Calculated properties

We ran PET-OMat-S (machine-learned potential) on Ag4SrSb2 (R-3m) (+2% uniaxial strain along [11-20]) (remark: without LO-TO splitting) and found that its highest phonon wavenumber at q = 0 (without LO–TO splitting) is 131 cm-1.
When GaAlCu4S6 (Cm) is calculated with r2SCAN (remark: without LO-TO splitting), the highest phonon wavenumber at q = 0 (without LO–TO splitting) is 445 cm-1.
We ran HSE06 on Al4Ni5Si (P4/mmm) (remark: without LO-TO splitting) and found that its highest phonon wavenumber at q = 0 (without LO–TO splitting) is 369 cm-1.
When Mg4CsP3 (P4/mmm) is calculated with PET-OMat-S (machine-learned potential) (remark: without LO-TO splitting), the highest phonon wavenumber at q = 0 (without LO–TO splitting) is 351 cm-1.
We ran PET-OMAD-S (machine-learned potential) on Al2Ga2PSb2As (C2) (remark: without LO-TO splitting) and found that its highest phonon wavenumber at q = 0 (without LO–TO splitting) is 396 cm-1.
When monoclinic magnesium tungstate (+1.6% biaxial strain in the (001) plane, other dimensions held) is calculated with r2SCAN (remark: without LO-TO splitting), the highest phonon wavenumber at q = 0 (without LO–TO splitting) is 902 cm-1. In experiments on unstrained MgWO4 (P2/c), the highest zone-centre phonon is 917 cm⁻¹ (Raman spectroscopy).
We ran r2SCAN on AlIn3SbAs3 (R3m) (remark: without LO-TO splitting) and found that its highest phonon wavenumber at q = 0 (without LO–TO splitting) is 355 cm-1.
When AlCuMg2Se4 (I-42m) (-3% biaxial strain in the (100) plane) is calculated with HSE06 (remark: without LO-TO splitting), the highest phonon wavenumber at q = 0 (without LO–TO splitting) is 366 cm-1.